Calculated properties

We ran DFT-r2SCAN on orthorhombic F5Mg2Na [Cmcm, no. 63] and found that its bulk modulus B_0 is 70 GPa. We ran DFT-HSE06 on tetragonal As4CdMgSn2 [I-4, no. 82] and found that its calculated electronic band gap is 0.84 eV. When orthorhombic Al2As6Ca5(110) [Pbam, no. 55] is calculated with r2SCAN+rVV10, the surface energy is 0.88 J m⁻². We ran DFT-r2SCAN on Cu4AgSn [F-43m] and found that its formation enthalpy is 0.05 eV atom⁻¹. We ran r2SCAN, from the optical spectrum on hexagonal GeOsSc [P-62m, no. 189] and found that its ω_p,intra is 2.64 eV. When monoclinic CoO8Ta2Zn2 [C2/c, no. 15] is calculated with DFT-r2SCAN, the bulk modulus B_0 is 154 GPa. When Ag3Pb [I4/mmm] is calculated with r2SCAN, with independent particles, the film extinction coefficient at 193 nm is 1.50 and the film n at 193 nm is 0.96. When Bi3InSe6 [P21/m] is calculated with a photodiode's simulation (drift-diffusion, with HSE06's gap and carriers and r2SCAN+rVV10's spectrum), the photodiode 3 dB bandwidth is 2.47 GHz, the product of 3 dB bandwidth and QE is 1.81 GHz, the J_sat is 906.1 A/cm² and the photodiode quantum efficiency (QE) at 980 nm is 73 %. We ran HSE06+D3 on rhombohedral GeO3Si [R-3, no. 148] and found that its volume per atom is 11.9 Å³ per atom. When triclinic B6Ca6MnO18Sc [P-1, no. 2] is calculated with harmonic phonons (r2SCAN+U, with PBEsol+U's Born charges), the lowest q = 0 optical phonon wavenumber at the r2SCAN+U level (negative for an unstable mode) is 64 1/cm, the max. phonon frequency at q = 0 (r2SCAN+U, without NAC) is 1353 1/cm, the r2SCAN+U frequency of the lowest cell-doubling zone-boundary phonon (imaginary modes listed as negative) is 55 1/cm, the wavenumber of the largest imaginary mode at the r²SCAN+U level (written as negative, 0 if absent) is 0 1/cm, the maximum phonon frequency ω_max calculated with r²SCAN+U is 1389 1/cm and the r²SCAN+U mean phonon frequency ⟨ω⟩ is 490 1/cm. When LiCuO [I4/mmm] is calculated with r2SCAN+U+rVV10, the volume per atom is 11.1 Å³ per atom. Measurements on it find a volume of 11.50 Å³/atom (diffraction). We ran harmonic phonons (r2SCAN, with PBEsol+U's Born charges) on monoclinic Ba2O8Ru3 [C2/m, no. 12] and found that its r2SCAN frequency of the lowest optical mode at Γ (negative values denote imaginary frequencies) is 100 1/cm, its r2SCAN wavenumber of the highest optical mode at Γ excluding the non-analytical term is 618 1/cm, its lowest phonon frequency at cell-doubling wave vectors from r2SCAN (negative values denote imaginary modes) is 45 1/cm, its r²SCAN minimum phonon frequency (negative if imaginary, otherwise set to 0) is 0 1/cm, its highest r2SCAN phonon frequency is 637 1/cm and its first moment of the normalized r2SCAN phonon density of states is 328 1/cm.